First-principles data

| formula | symmetry | system | theory | remark | result | measured |
|---|---|---|---|---|---|---|
| NbMoSi4 | C2/m | - | optB88-vdW | - | mean density of states in a window of roughly ±0.2 eV centred on EF 0.279 states/eV per atom | - |
| In₂N | I4₁/amd | in the Sc₂N lattice | DFT-PBEsol | - | min. optical phonon freq. at Γ (imag. as negative) -196.8 cm^-1 | - |
| CoIrNi₂Cu₈ | I4/mmm | - | AM05 | - | total magnetic moment per atom 0.19 μB/atom | - |
| CdTe | - | +1.6% uniaxial deformation along [110], cell otherwise fixed | PBEsol+D3 | - | min. optical phonon freq. at Γ (imag. as negative) 155.5 cm^-1 | - |
| wurtzite MgTe | P6₃mc | applied [11-20]–[0001] shear of +3% | mTASK | - | calculated minimum direct band gap 5.325 eV | unstrained MgTe (β, wurtzite, P63mc): band gap 3.49 eV (direct) |
| In2PSb | Cm | - | DFT (r2SCAN) | - | ΔEf -0.27 eV/atom | - |
| LaPd₂Ga | R-3m | - | AM05 | - | ΔEf -0.81 eV/atom | - |
| Fe6Sn3SiGe2 | Immm | - | DFT-PBEsol | - | average bond length from Si to its 8 closest atoms 2.542 Å | - |
| SeO₂ | Aea2 | - | GW (G0W0@HSE06) | - | calculated minimum direct band gap 4.664 eV | - |
| Bi₂S₃ | R-3c | under uniaxial strain of -0.8% in the [0001] direction | hybrid DFT (HSE06) | - | cell volume per atom 27.9 A^3/atom | unstrained Bi2S3 (Pnma): volume 25.36 Å³/atom (diffraction) |
| IrPt₄ | I4/m | - | DFT (LDA) | - | cell volume per atom 14.5 A^3/atom | - |
| Au₂POF₅ | Imm2 | in the Ag₂POF₅ lattice | DFT (r2SCAN) | - | calculated minimum direct band gap 1.248 eV | - |
| ordered In₀.₄Ga₀.₆N | I-4m2 | - | hybrid DFT (HSE06) | - | ΔEf -0.25 eV/atom | - |
| KMgTeI | P3m1 | - | DFT-PBEsol | - | static refractive index n(0) averaged over directions 2.051; birefringence (ne − no) -0.104 | - |
| HgCl₂ | P3m1 | in the HgBr₂ lattice | r2SCAN+rVV10 | - | calculated minimum direct band gap 2.497 eV | unstrained HgCl2 (Pnma): optical gap 4.45 eV (300 K, optical absorption edge) |
| In4Sb3Bi | P-43m | - | MACE-MPA-0 (machine-learned potential) | - | min. optical phonon freq. at Γ (imag. as negative) 37.36 cm^-1 | - |
| CdGa₂Se₄ | P-42m | - | evGW0@r2SCAN | - | calculated band gap 2.26 eV | CdGa2Se4 (I-4): band gap 2.47 eV (powder, 295 K, diffuse reflectance) |
| PdBr4 | I41md | - | DFT (r2SCAN) | - | ρ_calc 5.200 g/cm3; mean nearest-neighbour distance 2.483 Å; unit-cell edge length a 8.330 Å; c-axis lattice parameter 7.843 Å; mean first-shell distance ⟨R⟩ for the Br site 2.527 Å | - |
| Si₃GeSn₂ | I-4m2 | +3% (001) biaxial strain, out-of-plane dimension fixed | PET-OMat-S (machine-learned potential) | - | E_strained − E_unstrained 18.06 meV per atom; ⟨σ∥⟩ (tension positive) 3.479 GPa | - |
| Pb₂Zn₃S₂Se₃ | R3m | in the Hg₂Zn₃S₂Se₃ lattice | hybrid DFT (HSE06) | - | calculated band gap 1.21 eV | - |
| Y₄C₂SbP | P-6m2 | - | r2SCAN-L | - | ΔEf -0.88 eV/atom | - |
| Cu2HgSiSe4 | I-42m | -4.5% biaxial strain in the (001) plane, other dimensions held | DFT (r2SCAN) | without LO-TO splitting | highest Γ-point phonon frequency 459 cm^-1 | - |
| Na₂HgBrCl₃ | Amm2 | - | DFT (LDA) | - | ΔEf -1.48 eV/atom | - |
| Cu₂CrBr₆ | R-3 | - | r2SCAN+rVV10 | - | min. optical phonon freq. at Γ (imag. as negative) -107.5 cm^-1 | - |
| Mg₆SO₃Se₂ | P1 | - | DFT-PBEsol | - | hole conductivity effective mass (directional harmonic mean) 1.040 m_e; Voigt–Reuss–Hill shear modulus 16.64 GPa; modulus of elasticity (Hill average) 45.73 GPa; ω_max(Γ) of the simulation cell 545.9 cm^-1; ΔE_mix vs. Cc Mg₃S₂Se and Cc Mg₃O₂Se 38.54 meV per atom; Poisson's ratio (Voigt–Reuss–Hill average) 0.374 | - |
| Ba₃Ga₂O₆ | I4/mmm | - | MS1 | - | hole conductivity effective mass (directional harmonic mean) 1.220 m_e | - |
| ordered RuAl₀.₇₅In₂.₂₅ | P1 | (001)-plane biaxial strain: +2.4% | SevenNet-l3i5 (machine-learned potential) | - | cell volume per atom 22.0 A^3/atom | - |
| MgScSe₂ | P4/mmm | - | MS1 | - | ΔEf -1.41 eV/atom | - |
| Ge | I4/mmm | - | DFT (LDA) | - | cell volume per atom 17.9 A^3/atom | Ge (Fd-3m): volume 22.63 Å³/atom (298 K, diffraction) |
| Li₂Ta₂SeS₃ | P3m1 | under uniaxial strain of -1.5% in the [1-100] direction | DFT (r2SCAN) | - | calculated band gap 0.84 eV | - |
| NiAgCu3 | Imm2 | -1.5% biaxial strain in the (001) plane | AM05 | - | calculated band gap 0.00 eV | - |
| ReIr3 | P63/mmc | - | DFT (LDA) | doubtful | mean density of states in a window of roughly ±0.2 eV centred on EF 0.798 states/eV per atom | - |